Computed values

compound & space group & case & experiment & functional & remark & result \\
\hline
SbTeCl & C2/m & - & - & GW (G₀W₀@r²SCAN) & - & calculated lowest direct band-gap energy E$_{dir}$ 1.784 eV \\
PbZnP$_{2}$ & No. 122 & - & - & HSE06 & - & calculated lowest direct band-gap energy E$_{dir}$ 0.569 eV \\
XeF$_{2}$ & No. 139 & - & - & vdW-DF3-opt1 & - & calculated lowest direct band-gap energy E$_{dir}$ 2.482 eV \\
Al$_{4}$S$_{4}$TeSe & No. 8 & -1.5% (100) biaxial strain & - & HSE06+D3(BJ) & - & calculated lowest direct band-gap energy E$_{dir}$ 1.736 eV; energy relative to the unstrained structure 5.026 meV per atom; mean in-plane stress σ$_{∥}$ (positive = tensile) -2.621 GPa \\
ThLi$_{2}$GeSe$_{4}$ & No. 10 & at the lattice parameters of Li$_{2}$ThSnSe$_{4}$ & - & r²SCAN+SOC & - & calculated lowest direct band-gap energy E$_{dir}$ 1.960 eV \\
monoclinic ordered PbZnSe$_{0.5}$S$_{0.5}$Te & Pm, no. 6 & - & - & r2SCAN & - & calculated lowest direct band-gap energy E$_{dir}$ 1.356 eV \\
AuCaSrAs & No. 216 & - & - & PBEsol & - & calculated lowest direct band-gap energy E$_{dir}$ 0.507 eV \\
Bi$_{2}$OS$_{2}$ & No. 72 & +3% [100]/[001] shear strain & unstrained Bi2OS2 (tetragonal layered, CeOBiS2 type, P4/nmm): band gap = 0.99 eV (powder, diffuse reflectance) & HSE06 & - & calculated lowest direct band-gap energy E$_{dir}$ 2.308 eV \\
CdSnGeZnS$_{4}$ & No. 6 & - & - & DD-r²SCANH & - & calculated lowest direct band-gap energy E$_{dir}$ 1.774 eV \\
Ga$_{4}$C$_{2}$SSe & No. 82 & - & - & PBE0 & - & calculated lowest direct band-gap energy E$_{dir}$ 2.909 eV \\
B$_{4}$PAs$_{2}$Sb & No. 25 & - & - & HSE06 & - & calculated lowest direct band-gap energy E$_{dir}$ 1.458 eV \\
Zn$_{6}$S$_{4}$SeTe & No. 156 & - & - & LC-ωPBE & - & calculated lowest direct band-gap energy E$_{dir}$ 5.893 eV \\
NbGaO$_{4}$ & No. 119 & at the lattice parameters of AlNbO$_{4}$ & - & HSE06 & - & calculated lowest direct band-gap energy E$_{dir}$ 3.607 eV \\
SiC & No. 24 & at 10 GPa & SiC (cubic, F-43m) at ambient pressure: smallest direct gap = 6.0 eV (300 K) & HSE06 & doubtful: the k-points may have missed a band edge, or a crossing of bands & calculated lowest direct band-gap energy E$_{dir}$ 0.166 eV \\
RbSrSb & P4/nmm & - & - & PBEsol & - & calculated lowest direct band-gap energy E$_{dir}$ 1.210 eV \\
CaNa$_{2}$Cl$_{4}$ & No. 12 & - & - & vdW-DF3-opt2 & - & calculated lowest direct band-gap energy E$_{dir}$ 4.986 eV \\